With DFT-PBEsol, we obtain for tetragonal Cu2La2Sb2N [I4/mmm] an elastic tensor component C33 of 109.5 GPa, an elastic tensor component C44 of 19.38 GPa and a VRH Poisson's ratio of 0.344.
With MS0, we obtain for orthorhombic Hf3TaCN3 [Pmmm] a near-Fermi-level density of states (DOS, window half-width ≈ 0.2 eV) of 0.292 states/eV per atom.
Calculations on rhombohedral Sc2GeS [R-3m] with DFT-PBEsol yield a B0 of 90 GPa.
With DFT-PBEsol, we obtain for monoclinic Ba2BiTaO6 (remark: without LO-TO splitting) a highest Γ-point phonon frequency of 759 1/cm.
Calculations on tetragonal Pd2Cu2Sn [I4mm] with DFT-PBEsol yield an average volume per atom of 14.6 A^3/atom.
Measurements on unstrained WB (I41/amd) find a volume of 10.27 Å³/atom (diffraction). Calculations on beta-WB (+0.5% uniaxial strain along [001]) with r2SCAN+SOC yield an average volume per atom of 10.4 A^3/atom.
Calculations on ScRhIn5 [P4/mmm] with DFT-r2SCAN yield an electrical resistivity at 300 K of 15.3 μΩ-cm.
With DFT-r2SCAN, we obtain for trigonal Y2Cu2GeSn [P3m1] (remark: doubtful) an e-ph resistivity at room temperature (I ∥ ab) of 25.02 μΩ-cm, a phonon-limited electrical resistivity ρc at room temperature of 86.17 μΩ-cm, a λ of 0.091 and an electron mean free path at room temperature of 26.33 nm.
With DFT-r2SCAN, we obtain for Hg2PdCu3 [P-3m1] an average volume per atom of 15.0 A^3/atom.
With MN12-SX, we obtain for In3Ga3AlSb7 [R3m] a theoretical band-gap energy of 0.00 eV.
Calculations on Al4N3P [P3m1] (at 9 GPa) with DFT-PBEsol (remark: without LO-TO splitting) yield a highest Γ-point phonon frequency of 783 1/cm.
With rSCAN, we obtain for L12 TaRh3 [Pm-3m] a near-Fermi-level density of states (DOS, window half-width ≈ 0.2 eV) of 0.510 states/eV per atom and a mean carrier speed at the Fermi energy of 5.477 10⁵ m/s.
With DFT-PBEsol, we obtain for tetragonal CsK4CuO2S [P4/mmm] a conduction-band effective mass of 0.68 m0.
Calculations on trigonal PbSi2Ge3 [P3m1] (on the lattice of SnSi2Ge3) with DFT-HSE06 yield a near-Fermi-level density of states (DOS, window half-width ≈ 0.4 eV) of 0.125 states/eV per atom.
With HSE12, we obtain for tetragonal Ca2ZnNSb [P4/mmm] a near-Fermi-level density of states (DOS, window half-width ≈ 0.2 eV) of 0.046 states/eV per atom, a GH of 52.27 GPa, an isotropic Young's modulus in the Voigt–Reuss–Hill (VRH) scheme of 125.9 GPa, an elastic tensor component C11 of 131.0 GPa, an elastic tensor component C12 of 19.27 GPa and an elastic tensor component C13 of 50.67 GPa.
Calculations on PtIn2 [Fm-3m] with WC yield a near-Fermi-level density of states (DOS, window half-width ≈ 0.2 eV) of 0.379 states/eV per atom and a mean carrier speed at the Fermi energy of 11.42 10⁵ m/s.
Calculations on cubic InB3N4 [P-43m] with DFT-PBEsol yield an average volume per atom of 8.0 A^3/atom.
With rSCAN, we obtain for hexagonal LaZnCd [P63/mmc] (remark: doubtful: it includes the strain energy of another functional's geometry) a mixing energy relative to LaCd2 and LaZn2 in the P6/mmm structure of 25.67 meV/atom.
Calculations on triclinic CsKSb2STe2Se [P1] with DFT-r2SCAN yield a harmonic mean of the directional hole effective masses of 2.747 m0, a highest Gamma-point phonon wavenumber of the calculated cell of 344.5 1/cm and a mixing energy relative to K2Sb2STe2Se and Cs2Sb2STe2Se in the P1 structure of -4.511 meV/atom.
Calculations on monoclinic Mg4Se3Te [Cm] with DFT-PBEsol (remark: doubtful) yield a harmonic mean of the directional hole effective masses of 0.567 m0.
With HSE03, we obtain for monoclinic CuAuF4 [C2/m] a theoretical band-gap energy of 2.25 eV.
With SCAN, we obtain for orthorhombic SO2 [Aea2] (remark: doubtful: it includes the strain energy of another functional's geometry) a formation energy of -1.15 eV per atom.
With DFT-HSE06, we obtain for rhombohedral Na3LuCl6 [R3] an average volume per atom of 26.2 A^3/atom.
Calculations on hexagonal Ti2RhPtGa2 [P-6m2] with r2SCAN+SOC yield a formation energy of -0.83 eV per atom.